PET-OMat-S (machine-learned potential) gives NiZnAl2 intermetallic (P21/m) (-2% equibiaxial strain in (010)) a V/N of 14.1 Å3/atom.
DFT (PBE) predicts that sodium lanthanum yttrium oxide (Na2LaYO4) (C2/m) ([100] axis strained uniaxially by -1%) has a V/N of 15.3 Å3/atom.
Stillinger-Weber (force field) gives ordered CdSe0.5S0.5 (P63mc) a V/N of 26.2 Å3/atom.
DFT-LDA gives InBNP (P-6m2) (remark: without LO-TO splitting) a maximum zone-center phonon frequency (no LO-TO splitting) of 438 cm⁻¹.
SCAN predicts that manganese selenide (I-4m2) (-1% equibiaxial strain in (110)) has a maximum local spin moment of 4.167 Bohr magnetons.
PET-OMat-S (machine-learned potential) predicts that Ag3CuIn2Sn2 intermetallic (Pm) (+1.6% equibiaxial strain in (100)) has a V/N of 21.8 Å3/atom.
r²SCAN+D3(BJ) predicts that yttrium scandium indium nitride (Y2ScInN4) (I-4m2) has a calculated smallest valence-to-conduction band gap at the same k-point of 1.230 eV.
MACE-MPA-0 (machine-learned potential) predicts that cubic perovskite lead metastannate has an isotropic shear modulus μ (Hill approximation) of 76.28 GPa, a Young's modulus (Voigt–Reuss–Hill average) of 195.3 GPa, a single-crystal elastic constant C11 of 258.2 GPa, a single-crystal elastic constant C12 of 93.35 GPa, a single-crystal elastic constant C44 of 72.43 GPa and a Hill-averaged Poisson ratio of 0.281.
WC predicts that wurtzite indium arsenide has a V/N of 28.8 Å3/atom. When InAs (F-43m) is measured, the volume is 27.79 Å³/atom (diffraction).
hybrid DFT (HSE06) gives alpha-cesium tin iodide ([001] axis strained uniaxially by +0.8%) a calculated band gap of 0.79 eV.
DFT (r2SCAN) predicts that CaAl2 (P6/mmm) (started as P-3m1) has a ρ_calc of 2.286 g/cm³, an average nearest-neighbor distance of 2.852 Å, a unit cell dimension a of 4.601 Å, a lattice parameter c of 3.727 Å and a shortest distance between aluminum and a neighbouring atom of 2.656 Å. As measured, CaAl2 (Fd-3m) has a density of 2.405 g/cm³ (X-ray density).
MACE-MPA-0 (machine-learned potential) predicts that ordered Ta0.5Nb0.5P (Pmm2) has a V/N of 15.5 Å3/atom.
DFT (PBEsol) predicts that an isolated sheet of ordered InTe0.5Se0.5 (under an in-plane biaxial strain of -1.5%) has a total energy per atom referenced to zero strain of 3.535 meV/atom and a mean in-plane 2D stress (positive = tensile) of -1.017 N/m.
MACE-MPA-0 (machine-learned potential) predicts that lead magnesium molybdenum oxide (Pb2MgMoO6) (C2/m) has a Debye temperature derived from elastic moduli of 367.6 K.
DFT-LDA gives tin zinc oxide (SnZnO2) (Cm) an E_f of -1.44 eV/atom.
DFT (PBEsol) gives Ga2GeSiO7 (Cm) (remark: doubtful) an orientationally averaged effective hole mass (harmonic average) of 2.067 m_e.
DFT (PBE) predicts that CoFe3 intermetallic (P4/mmm) (ε_biax = +1.5% in the (001) plane, all other strains zero) has a total magnetic moment per atom of 2.30 Bohr magnetons per atom. Experiment gives unstrained CoFe3 (phase not stated) a saturation moment per atom of 2.5 μB (approximate peak value of Fe-Co alloys near this composition).
B3LYP predicts that lanthanum scandate (P3m1) (using the LaYO3 cell parameters) has a calculated smallest valence-to-conduction band gap at the same k-point of 5.400 eV. When unstrained LaScO3 (Pnma) is measured, the band gap is 6.0 eV (onset of optical conductivity).
non-SCC DFTB (tight binding) gives fluorite-type silica (Fm-3m) a total energy with respect to the anatase phase of 1283 meV/atom.
PW91 gives FePd6In intermetallic (P4/mmm) a density of states within about 0.2 eV of the Fermi energy of 0.718 states/eV per atom, a spin polarisation near the Fermi level of -15.21 % and a maximum local spin moment of 3.342 Bohr magnetons.
HSE06@PBE predicts that an isolated sheet of bismuth sulfide has an ionization energy of 6.82 eV.
MACE-MPA-0 (machine-learned potential) predicts that InBi5 intermetallic (P-62m) (remark: without LO-TO splitting) has a maximum zone-center phonon frequency (no LO-TO splitting) of 72 cm⁻¹.
TPSS predicts that tetragonal perovskite barium titanate (uniaxial ε_[001] = +1%, ε_⊥ = 0) (remark: doubtful) has an orientationally averaged effective hole mass (harmonic average) of 1.274 m_e.
PET-MAD-S 1.6 (machine-learned potential) predicts that Zr4VC5 (R-3m) (-1.5% biaxial strain in the (0001) plane) has a total energy per atom referenced to zero strain of 8.414 meV/atom and an avg. in-plane stress (+ = tension) of -7.400 GPa.
HSE06@PBE gives GaAl6SbAs6 (Cm) a calculated smallest valence-to-conduction band gap at the same k-point of 1.724 eV.
TPSS gives cubic perovskite lead hafnate a conduction-band effective mass of 0.26 m_e.
DFT-LDA gives FeAsS (P21/c) (remark: doubtful) an orientationally averaged effective hole mass (harmonic average) of 1.675 m_e.
DFT (PBE) predicts that cubic diamond (carbon) has a V/N of 5.7 Å3/atom. In experiments on C (Fd-3m), the volume is 5.67 Å³/atom (diffraction).
PET-OMat-S (machine-learned potential) predicts that ordered Ta0.5Nb0.5Mo (Imm2) has a V/N of 16.9 Å3/atom.
PET-OMAD-S+D3(BJ) (machine-learned potential) gives NaAsSSe (R3m) a single-crystal elastic constant C44 of 34.14 GPa, a Hill-averaged Poisson ratio of 0.226, an aggregate compressional wave velocity V_P of 4.754 km s⁻¹, an isotropic aggregate V_S of 2.830 km s⁻¹ and a Debye temperature derived from elastic moduli of 342.1 K.
PBE0@PBE predicts that Ge4SSe2Te (Pm) (ε_biax = +2% in the (001) plane, all other strains zero) has a calculated smallest valence-to-conduction band gap at the same k-point of 1.869 eV.
DFT (r2SCAN) predicts that Au3CuSn4 intermetallic (P-3m1) has a V/N of 21.8 Å3/atom.